DFT results

As measured, HgCl (I4/mmm) has a volume of 27.35 Å³/atom (diffraction).
Task: estimate the DFT-r2SCAN result for HgCl (space group I4/mmm).
Answer: volume 28.2 Å³ per atom

When Na2B8O13 (P21/c) is measured, the volume is 10.60 Å³/atom (diffraction).
Q: What does DFT-PBE give for Na₂B₈O₁₃ (space group P2₁/c)?
A: The volume is 11.2 Å³ per atom.

In experiments on LuCd4O(BO3)3 (Cm), the volume is 11.77 Å³/atom (293 K, diffraction).
Task: estimate the DFT (LDA) result for LuCd4O(BO3)3 (space group Cm).
Answer: volume 11.2 Å³ per atom

Measurements on Eu3Fe5O12 (Ia-3d) find a volume of 12.20 Å³/atom (diffraction).
Q: What does r2SCAN+D4 give for Eu₃Fe₅O₁₂ (space group Ia-3d)?
A: The volume is 12.1 Å³ per atom.

In the lab, LaScO3 (Pnma) shows a volume of 13.31 Å³/atom (diffraction).
Q: What does LAK give for orthorhombic LaScO₃?
A: The volume is 13.7 Å³ per atom.

Task: estimate the r2SCAN+D4 result for Sr₂CdGe₂OS₆ (space group P-42₁m).
Answer: volume 24.0 Å³ per atom

As measured, SrS (Fm-3m) has a volume of 27.27 Å³/atom (diffraction).
Q: What does PET-MAD (a learned potential that was trained on r2SCAN), at its own relaxed structure and not DFT's give for rock-salt SrS (space group Fm-3m)?
A: The volume is 27.6 Å³ per atom.

In experiments on As (R-3m), the volume is 21.33 Å³/atom (78 K, diffraction).
Task: estimate the LAK result for rhombohedral As (remark: it relaxed far from the starting structure).
Answer: volume 29.4 Å³ per atom

In experiments on LaIr2 (Fd-3m), the volume is 18.92 Å³/atom (diffraction).
Task: estimate the rVV10 result for cubic Laves phase LaIr₂.
Answer: volume 20.0 Å³ per atom

In experiments on Cr2O3 (R-3c), the volume is 9.65 Å³/atom (diffraction).
Task: estimate the vdW-DF-cx result for corundum-type Cr₂O₃.
Answer: volume 9.4 Å³ per atom

Q: What does DFT-PBE give for cubic RbBH4 (space group F-43m)?
A: The volume is 14.5 Å³ per atom.

Experiment gives TaRh3 (Pm-3m) a volume of 14.38 Å³/atom (diffraction).
Q: What does r2SCAN0 give for L12 TaRh₃ (space group Pm-3m)?
A: The volume is 14.1 Å³ per atom.

Measurements on Ba2B10O17 (P-1) find a volume of 10.64 Å³/atom (296 K, diffraction).
Task: estimate the BLYP result for Ba₂B₁₀O₁₇ (space group P-1) (remark: it relaxed far from the starting structure).
Answer: volume 11.6 Å³ per atom

Task: estimate the OFR2 result for B1 CaSe.
Answer: volume 25.2 Å³ per atom

In the lab, CdMoTeO6 (P-421m) shows a volume of 14.05 Å³/atom (diffraction).
Task: estimate the MS2 result for CdMoTeO₆ (space group P-42₁m).
Answer: volume 14.1 Å³ per atom

In the lab, CuGaS2 (I-42d) shows a volume of 18.72 Å³/atom (diffraction).
Q: What does MS2 give for chalcopyrite CuGaS₂?
A: The volume is 18.6 Å³ per atom.

In experiments on K2WO4 (C2/m), the volume is 18.36 Å³/atom (diffraction).
Q: What does revPBE+D3 give for K₂WO₄ (space group C2/m)?
A: The volume is 18.9 Å³ per atom.

As measured, La5Si3 (I4/mcm) has a volume of 28.05 Å³/atom (diffraction).
Q: What does rVV10 give for La₅Si₃ (space group I4/mcm)?
A: The volume is 28.5 Å³ per atom.

When WSi2 (I4/mmm) is measured, the volume is 13.48 Å³/atom (diffraction).
Q: What does DFT-r2SCAN give for tetragonal WSi₂?
A: The volume is 13.4 Å³ per atom.

In the lab, Ti5Ge3 (P63/mcm) shows a volume of 16.06 Å³/atom (diffraction).
Task: estimate the PET-OMATPES (a learned potential that was trained on r2SCAN), at its own relaxed structure and not DFT's result for Ti5Ge3 (space group P63/mcm).
Answer: volume 16.1 Å³ per atom

Q: What does DFT (LDA) give for Na₂CdSnS₄ (space group C2)?
A: The volume is 25.1 Å³ per atom.

Experiment gives Hg3Se2Br2 (C2/m) a volume of 28.79 Å³/atom (diffraction).
Task: estimate the AM05 result for Hg₃Se₂Br₂ (space group C2/m).
Answer: volume 30.6 Å³ per atom

Experimentally, Na2In2SiS6 (Cc) has a volume of 24.43 Å³/atom (293 K, diffraction).
Task: estimate the PBE+D3 result for Na2In2SiS6 (space group Cc).
Answer: volume 24.2 Å³ per atom

In experiments on CrSb2 (Pnnm), the volume is 22.59 Å³/atom (diffraction).
Q: What does AM05 give for marcasite CrSb₂?
A: The volume is 21.8 Å³ per atom.